First-principles data

At the r2SCAN level, Sr$_3$AlSb$_3$ (Cmce, no. 64) shows a shear modulus μ of 21 GPa and a modulus of elasticity of 52 GPa.

At the r2SCAN level, Cu$_3$TaSe$_2$S$_2$ (Cmm2, no. 35) shows a ρ of 5.68 g/cc, an energy relative to competing phases of -2 meV/atom and an E$_{coh}$ per atom of 4.49 eV/atom.

At the r²SCAN+rVV10 level, palladium(II) selenite (P2$_1$/m, no. 11) shows a magnetic moment of 0.00 Bohr magnetons per atom.

At the r2SCAN level, a neutral S-site vacancy ($\mathrm{V_{S}}$) in orthorhombic potassium tetrathioantimonate (S-rich chemical potentials) shows an E$_{form}$ of 0.99 eV.

At the HSE06 level, matlockite-type strontium fluoride iodide shows a computed energy gap of 5.53 eV.

At the r2SCAN level, La$_7$Ir$_5$ (C2/m, no. 12) shows a magnetic moment of 0.00 Bohr magnetons per atom.

According to r²SCAN+rVV10, AgPS3 (C2/m) has a formation enthalpy of -0.24 eV/atom.

According to r2SCAN, YNiAl5 (P4/mmm) has a ρ of 3.91 g/cc, an energy relative to competing phases of 42 meV/atom, an E$_{coh}$ per atom of 4.30 eV/atom and a N(E$_F$) of 0.29 per eV per atom.

According to r2SCAN, Cu2HgSnTe3Se (Cm) has a formation enthalpy of -0.22 eV/atom.

According to r2SCAN, an isolated Sn solute atom in Pd$_{15}$SnB$_8$ (Cm, no. 8) (remark: with the Sn on B) has a dopant solution energy of 1.61 eV, a ΔV per solute atom of 16.3 Å^3 and a dopant–vacancy binding energy of 0.52 eV.

At the r2SCAN level, the (10-10) surface of Ba3Rh(CN)3 (P63/m) shows a surface formation energy of 0.48 J m-2.

According to the study of doping limits (r²SCAN, against HSE06's band edges), xenotime-type scandium orthoarsenate has an E$_{CBM}$ − E$_{pin}$ for n-type doping of 1.07 eV and an E$_{pin}$(p-type) − E$_{VBM}$ of 1.39 eV.

At the r2SCAN level, the (11$\bar{1}$) Rb$_2$SiS$_3$ surface (C2/m, no. 12) shows a r2SCAN-calculated energy of nondissociative adsorption of H$_2$ of -0.06 eV.

At the r2SCAN level, Ho$_5$BTe$_4$ (C2/m, no. 12) shows a shear modulus μ of 41 GPa and a modulus of elasticity of 102 GPa.

At the HSE06 level, BaAg$_2$GeS$_4$ (I$\bar{4}$2m, no. 121) shows a mean atomic volume of 23.9 Å^3/atom. In experiments on it, the volume is 23.36 Å³/atom (diffraction).

According to PBEsol, L12 TiCo3 (Pm-3m) has a formation enthalpy of -0.29 eV/atom.

At the r²SCAN+rVV10 level, the (100) LiAgGa$_2$Te$_4$ surface (I$\bar{4}$, no. 82) shows a surface formation energy of 0.53 J m-2.

According to r2SCAN, antiperovskite Cu$_3$ZnN has a shear modulus μ of 38 GPa and a modulus of elasticity of 105 GPa.

At the LDA against the same mixture relaxed again level, YTa$_2$N$_4$ (Cmcm, no. 63) (compare: mixture) shows a ΔE$_{LDA}$ vs. competing-phase mixture of -128 meV/atom.

According to r²SCAN+rVV10, the (111) HfRh$_3$C surface (Pm$\bar{3}$m, no. 221) has a work function Φ of 4.75 eV.

According to r2SCAN, Zn$_2$Mn$_2$Nb$_2$O$_9$ (P$\bar{3}$c1, no. 165) has a ρ of 5.60 g/cc, an energy relative to competing phases of 20 meV/atom and an E$_{coh}$ per atom of 5.52 eV/atom.

At the r²SCAN+rVV10 level, ordered Mg$_{0.75}$Cd$_{0.25}$Te (P$\bar{4}$m2, no. 115) shows a crystal elongation from the Wulff construction of 1, a flatness of the equilibrium crystal habit of 1.07, a percentage of total facet area from the dominant form in the equilibrium morphology of 58 %, an area-weighted mean surface energy from the Wulff construction of 0.449 J m-2, a formation energy ΔE$_f$ for a 5 nm crystallite of -0.776 eV/atom and a Wulff shape sphericity Ψ of 0.92.

According to r2SCAN, a Zn interstitial defect ($\mathrm{Zn_{i}}$) in ordered Hf$_{0.2}$Zr$_{0.8}$N (I4/m, no. 87) has a net cell magnetic moment change ΔM for one added Zn atom of 0.00 μB.

At the HSE06 level, Sr4ZrN4 (P-1) shows a computed energy gap of 1.76 eV.